Computed values

| Compound | Space group | System | measured | Functional | Remark | Result |
|---|---|---|---|---|---|---|
| orthorhombic Mg₅ZnCdSe₇ | Imm2 | neutral Se vacancy (site 2 of 7), 28-atom host supercell, chemical potentials taken from the elemental phases | - | GGA-PBEsol | - | defect formation energy 2.63 eV |
| rhombohedral indium(II) telluride | R3m | free-standing 2D crystal, 1L | InTe (P63/mmc): band gap 2.1 eV (film, 1 layer, scanning tunnelling spectroscopy) | LAK | - | calculated smallest direct gap 2.272 eV |
| TiFe | Pm-3m | (110) surface, 10.3 Å film | - | r²SCAN | doubtful | surface energy 2.99 J/m2 |
| Mg4ZnO5 | C2/m | - | - | r²SCAN | - | energy of formation -2.75 eV/atom |
| rhombohedral BiSbSe₂Te | R3m | free-standing 2D crystal, 2L | - | PBE+D3(BJ) | - | cleavage energy 0.43 J/m2 |
| monoclinic ordered In₀.₁₂₅Ga₀.₈₇₅Sb | Cm | small pair separation | - | vdW-DF | doubtful: it includes the strain energy of another functional's geometry | interaction energy of the pair (negative for attraction) -0.029 eV |
| In3NPAs | Imm2 | neutral N vacancy, 30-atom cell | - | GGA-PBE | - | calculated gap between filled and empty levels 0.000 eV |
| NbWSe4 | - | Bi substituting for Nb in a sheet, 16.7% Bi | - | r²SCAN | - | height between the outermost atoms 3.410 Å; mean distance from the doped site to its 6 nearest neighbours 2.822 Å; change in area per atom 2.200 % |
| orthorhombic Nb₂WRuN₃ | Imm2 | (100) facet, t_film = 10.5 Å | - | GGA-PBEsol | - | surface energy 1.61 J/m2 |
| rhombohedral HfNbCN | R3m | - | - | r²SCAN | - | lattice constant a 3.186 Å; lattice constant c 15.72 Å |
| pyrite-type palladium diantimonide | - | (001) facet, t_film = 9.7 Å | - | AM05 | doubtful: the cells may differ in a second way, such as a distortion that only some of them made, so their differences needn't come from the stated change | work function 4.20 eV |
| B2 PtAl | - | - | - | GGA-PBEsol | - | density of states within about 0.2 eV of the Fermi level 0.335 states/eV per atom |